First-principles data

## Ta-Mn-Sn compound Ta3Mn3Sn2 [P-6m2, no. 187]
PBE results
net magnetic moment μ: 0.64 μ_B/atom

## ordered Sn0.5Ge0.5C [Cm, no. 8], +1% biaxial strain in (001), no Poisson relaxation
rev-vdW-DF2 results
hole eff. mass (directional harmonic avg.): 0.383 mₑ

## In3N2P [Cm, no. 8]
PBE results
cell volume per atom: 19.1 Å3/atom

## GeSi2 [P-3m1, no. 164], (0001) plane strained biaxially by +2%
AM05 results
electron band mass: 0.29 mₑ

## AgO [P21/c], +1.6% biaxial strain in the (001) plane
WC results
remark: doubtful
cell volume per atom: 13.1 Å3/atom
measured: unstrained AgO (P21/c): volume 13.33 Å³/atom (diffraction)

## tungsten ditelluride, two-dimensional crystal, εyy = +4%, other strain components zero, y in-plane and ⊥ shortest lattice vector
MS2 results
DOS within ~0.2 eV of EF: 0.190 states/eV per atom

## zirconium tin selenide ZrSnSe4, two-dimensional crystal, both in-plane lattice constants changed by +6%
PBE results
work function Φ: 6.15 eV

## Zn4S3O [P3m1], -2% biaxial strain in the (0001) plane
HSE06 results
remark: doubtful: it includes the strain energy of another functional's geometry
strain-induced change in total energy: 16.15 meV per atom

## lead sulfide, two-dimensional crystal, with the lattice vectors of SnS
rev-vdW-DF2 results
conduction band minimum below the vacuum level: 2.83 eV

## SnO [F-43m]
LDA results
cell volume per atom: 19.1 Å3/atom
measured: SnO (P4/nmm): volume 17.46 Å³/atom (diffraction)

## Al2AsN [P4/mmm, no. 123], -4.5% uniaxial deformation along [100]
LDA results
DOS within ~0.2 eV of EF: 0.140 states/eV per atom
strain-induced change in total energy: 18.18 meV per atom
σ_uniaxial (tensile > 0): -11.01 GPa

## Ti-Nb-Mo-Co compound TiNb2MoCo8 [P-4m2, no. 115], (100) plane strained biaxially by -1%
PBE results
cell volume per atom: 12.3 Å3/atom

## HfNi3Si3Ge [Pm, no. 6]
PBE results
DOS within ~0.2 eV of EF: 0.402 states/eV per atom

## Li-Pd compound Li2Pd [P6/mmm, no. 191]
PET-OMat-S (machine-learned potential) results
heat of formation: -0.38 eV atom⁻¹

## Sn3Ge2C [P3m1, no. 156], (0001) plane strained biaxially by -2.4%
rev-vdW-DF2 results
cell volume per atom: 22.4 Å3/atom

## GeSi5 [Cm, no. 8], (001) plane strained biaxially by +1.2%
r2SCAN results
calculated Eg (direct): 0.709 eV

## MnNi2Al [Fm-3m]
LDA results
heat of formation: -0.32 eV atom⁻¹
measured: MnNi2Al (alloy, Pm-3m): formation enthalpy -128 kJ/mol, or -0.3317 eV/atom (high-temperature direct reaction calorimetry)

## ordered Ge0.9Si0.1 [I-4m2, no. 119], sheared by +3.6% between the [001] and [100] axes
PBE+D3 results
remark: without LO-TO splitting
top zone-centre optical mode: 380 cm⁻¹

## magnesium tin nitride [P3m1, no. 156], (11-20) plane strained biaxially by -0.8%
MACE-MPA-0 (machine-learned potential) results
cell volume per atom: 14.4 Å3/atom

## barium silicide BaSi6 [Cmcm, no. 63]
PBE+D3 results
calculated band-gap energy: 0.00 eV

## Mn5Si3-type Zr5Si3 [P63/mcm]
PBEsol results
remark: doubtful: it includes the strain energy of another functional's geometry
heat of formation: -0.88 eV atom⁻¹
measured: formation enthalpy -138 kcal/mol (298 K)

## 1T-SnSe2 [P-3m1], +0.75% uniaxial strain along [11-20]
revPBE+D3(BJ) results
lowest Γ-point phonon frequency excluding acoustic modes (imaginary reported as negative): 135.1 cm⁻¹

## BaCaW2O8 [I-4]
HSE06@PBE results
calculated Eg (direct): 6.146 eV

## LiNbO3 [C2/m]
SevenNet-0 (machine-learned potential) results
cell volume per atom: 12.6 Å3/atom
measured: LiNbO3 (R3c): volume 10.62 Å³/atom (293 K, diffraction)